{"compound": "B2 CoAl", "space_group": "Pm-3m", "method": "CHGNet 0.3.0 (machine-learned potential)", "polycrystalline longitudinal elastic wave velocity vl [km/s]": 6.312, "transverse acoustic velocity vT in polycrystalline form [km/s]": 3.012, "θD from elastic constants [K]": 445.3, "measured": "Debye temperature = 630 K (calorimetric, adiabatic low-temperature calorimetry)"}
{"compound": "ordered In0.75Ga0.25Sb", "space_group": "P-43m, no. 215", "method": "PBEsol", "K0 [GPa]": 45}